DFT results

We ran r2SCAN on Mn5Al2B2 (manganese aluminum boride) (space group Cmce) and found that its net magnetization is 0.00 μB/atom. We ran HSE06 on Mn(SeO3)2 (space group P21/c) (remark: the magnetic order is undecided) and found that its net magnetization is 0.00 μB/atom. When MgV3O8 (magnesium vanadium oxide) (space group P2_1/c) is calculated with r2SCAN+U, the crystal density is 3.40 g/cm³ and the signed distance to the hull of all other phases (positive above) is 3 meV atom⁻¹. Measurements on MgV3O8 (orthorhombic) find a density of 3.39 g/cm³ (observed density). When Sr3Ir2O7 (strontium iridium oxide) (space group P2/c) is calculated with r2SCAN, the net magnetization is 0.00 μB/atom. When Ag3ReO4Te (space group P2_13) is calculated with an optimally tuned hybrid (PBE-based, with a spin-orbit correction), the calculated difference between the minimum direct gap and the fundamental gap with the optimally tuned hybrid functional is 0.14 eV. We ran r2SCAN on Ta31Sb4Se5 (space group P4) and found that its net magnetization is 0.00 μB/atom. We ran HSE06 on Gd4Bi2O9 (space group I4/m) and found that its calculated energy band gap is 3.45 eV. When GdAg8Cd2AuGe4Te8Se8 (space group C2) is calculated with r2SCAN+rVV10, the crystal density is 6.23 g/cm³, the signed distance to the hull of all other phases (positive above) is 87 meV atom⁻¹ and the cohesive energy per atom is 3.20 eV per atom. When ZnPdF6 (zinc palladium fluoride) (space group R-3) is calculated with r2SCAN+rVV10, the cell volume per atom is 11.7 Å³ per atom. Experimentally, ZnPdF6 (R-3) has a volume of 12.10 Å³/atom (diffraction). We ran PET-MAD, on structures that it relaxed and DFT didn't on the (001) surface of In27Bi25O (space group P1) (remark: on the InBi11 side of (001), O next to In, H to In and O) and found that its energy barrier for H2O(ads) dissociation from a machine learning force field (MLFF), with structures optimised by the same model is 0.20 eV and its transition-state energy for H2O dissociation (MLIP energies and geometries) is -0.23 eV. When a (0001)-oriented SrBiSbO6 surface (space group P312) is calculated with r2SCAN, the surface energy per unit area is 0.82 J/m^2. When K2CaZrTe4 (potassium calcium zirconium telluride) (space group P2/m) is calculated with r2SCAN+rVV10, the crystal density is 4.41 g/cm³, the signed distance to the hull of all other phases (positive above) is 6 meV atom⁻¹ and the cohesive energy per atom is 3.89 eV per atom. We ran r2SCAN on Mg2RhSn intermetallic (space group P6_3/mmc) and found that its G is 44 GPa and its elastic modulus (E) is 112 GPa. When TlAlAs2 (space group I-42d) is calculated with r2SCAN, the formation energy per atom is -0.27 eV per atom. We ran r2SCANh on Ca6Cu6BiSbP4 (space group Amm2) and found that its crystal density is 4.80 g/cm³ and its signed distance to the hull of all other phases (positive above) is 206 meV atom⁻¹. When Bi7Ni3GaSiO24 (space group P2/c) is calculated with r2SCAN+U, the calculated energy band gap is 0.00 eV. We ran HSE06 on HgZn6O7 (space group P63) and found that its calculated Eg (direct) is 1.71 eV, its crystal density is 6.64 g/cm³ and its signed distance to the hull of all other phases (positive above) is 35 meV atom⁻¹. When Ac2O3 (space group Pbcn) is calculated with r2SCAN, the crystal density is 8.66 g/cm³, the signed distance to the hull of all other phases (positive above) is 58 meV atom⁻¹ and the cohesive energy per atom is 6.66 eV per atom. Experimentally, Ac2O3 (hexagonal, P-3m1) has a density of 9.19 g/cm³ (293 K). When a neutral Zr monovacancy in Zr3TeO8 (space group P-1) is calculated with r2SCAN, the change in total cell magnetization due to one vacancy is 0.00 μ_B. We ran r2SCAN+rVV10 on the (110) surface of Ag2Al2Te3Se (space group C2) and found that its surface energy per unit area is 0.45 J/m^2. When TaCoSi (tantalum cobalt silicide) (space group F-43m) is calculated with r2SCAN, the net magnetization is 0.00 μB/atom. When CsYTe2 (space group R-3m) is calculated with HSE06, the calculated energy band gap is 2.02 eV. When CsMgBi (space group P4/nmm) is calculated with HSE06, the calculated energy band gap is 1.02 eV. When a neutral In vacancy in In2Ti5N3 (space group R-3m) (In-rich) is calculated with r2SCAN, the E_f is 1.72 eV.